Formula; Symmetry; System; Functional; Result; expt.
ordered Ge0.5Si0.5O2; I4_1md, no. 109; -; rigid-ion Morse (force field); volume 9 Å³/atom; -
calcium strontium iodide Ca2SrI6; P-62m, no. 189; -; HSE06; volume 37 Å³/atom; -
silver aluminum selenide; P6_3/mmc, no. 194; -; HSE06; calculated band gap 1.8 eV; AgAlSe2 (I-42d): band gap = 2.5 eV
WSi2C3; Imm2, no. 44; under uniaxial strain of +0.75% in the [001] direction; r²SCAN; "lattice constant a 3.029 Å; lattice constant b 9.579 Å; lattice constant c 4.647 Å; density 6.798 g/cm³; mean distance to the nearest neighbour 1.905 Å; shortest distance from Si to its first shell of neighbours 1.877 Å"; -
antiferrodistortive strontium titanate; -; +1.2% shear deformation between [110] and [001]; PBEsol; lowest optical phonon at the zone centre (negative if imaginary) -69.76 cm⁻¹; -
Al2Ga2SiO8; C2/m, no. 12; -; r²SCAN; energy of formation -2.7 eV/atom; -
strontium telluride SrTe2; I4/mcm, no. 140; -; HSE06; calculated smallest direct gap 2.070 eV; -
Zr-Nb-Sn compound ZrNbSn; I4/mmm, no. 139; (110) biaxial strain, ε = +3%; HSE06; calculated band gap 0.0 eV; -